orthorhombic ordered Mg₀.₅Cd₀.₂₅Hg₀.₂₅S₀.₅Se₀.₅ (Pmm2) ((010) plane strained biaxially by +3%, remaining dimensions unchanged) was studied in r²SCAN, where its εs equals 11.2.

Within r²SCAN, RbKAuSb (P21/m) (remark: doubtful) is found to have an εs of 11.6.

Measurements on unstrained CaMoO4 (scheelite, tetragonal, I41/a) find a static permittivity of 10.79 (ceramic, microwave dielectric measurement). scheelite-type calcium molybdate (uniaxially strained by +1% along [001]) was studied in r²SCAN, where its εs equals 10.9.

Within GGA-PBEsol, SrCa4CdSe6 (C2/m) (-1.2% biaxial strain in the (010) plane) is found to have an εs of 16.0.

Within r²SCAN, monoclinic Ca1 Cd2 K2 Te4 (C2/m) is found to have an εs of 11.7.

rhombohedral ordered Ga₀.₅Al₀.₅N (R3m) was studied in GGA-PBEsol, where its εs equals 9.4.

rhombohedral B1 Be2 F2 Fr1 O3 (R32) ((0001) plane strained biaxially by +2%, remaining dimensions unchanged) was studied in GGA-PBEsol, where its εs equals 6.0.

Within r²SCAN, trigonal Br1 Co1 O6 Sr1 (P312) (uniaxially strained by -0.5% along [0001]) is found to have an εs of 10.1.